Q: What does PBE give for LuCuSn (space group P6₃mc) (-1.6% equibiaxial strain in (101̄0))?
A: The N(E) within ~0.2 eV of EF is 0.155 states/eV per atom.

Q: What does PBE+U give for Cs4V2O5 (space group C2/c)?
A: The atomic volume is 24.2 Å³ per atom.

Q: What does LDA give for V3InN4 (space group Pm-3m) (remark: not the ground state)?
A: The N(E) within ~0.2 eV of EF is 0.903 states/eV per atom, the spin polarization near the Fermi level is 42.32 % and the largest atomic spin magnetic moment is 0.785 μB.

Q: What does GFN1-xTB (tight binding) give for ordered Ge₀.₈Si₀.₂ (space group C2/m) (-1.6% equibiaxial strain in (100))?
A: The atomic volume is 23.4 Å³ per atom.

Q: What does PBE+D3(BJ) give for Zn4S3O (space group Cm) (-2.4% biaxial strain in the (010) plane)?
A: The atomic volume is 17.0 Å³ per atom.

Task: estimate the PET-MAD-S 1.6 (machine-learned potential) result for orthorhombic BaTiO₃ (+2.4% equibiaxial strain in (001)).
Answer: atomic volume 13.5 Å³ per atom
When unstrained BaTiO3 (Amm2) is measured, the volume is 12.85 Å³/atom (diffraction).

Q: What does PBEsol give for La4O4SSe (space group P2/m)?
A: The atomic volume is 19.7 Å³ per atom.

Task: estimate the PET-OMat-S (machine-learned potential) result for PbGeCl4 (space group R-3m) (remark: without LO-TO splitting).
Answer: maximum zone-center phonon frequency (no LO-TO splitting) 181 cm^-1

Q: What does PBE give for V₃ReS₄Se₄ (space group P6̄m2) (remark: doubtful: it includes the strain energy of another functional's geometry)?
A: The E_form is -0.67 eV/atom.

Task: estimate the PBEsol result for TaVO₅ (space group P2/m) (under 10 GPa pressure).
Answer: atomic volume 11.4 Å³ per atom
In the lab, TaVO5 (Pnma) at ambient pressure shows a volume of 16.19 Å³/atom (diffraction).

Task: estimate the PBEsol result for HgP₄ (space group P2₁/c).
Answer: compression modulus 47 GPa

Task: estimate the LDA result for Cu₂AsCl (space group P6̄m2) (under 4 GPa pressure).
Answer: atomic volume 17.2 Å³ per atom